Simulation summary

As measured, CuFeS2 (I-42d) has a smallest direct gap of 0.76 eV (film, spectroscopic ellipsometry). chalcopyrite CuFeS2 was studied in r2SCAN+rVV10, where its calculated minimum direct energy gap equals 0.71 eV.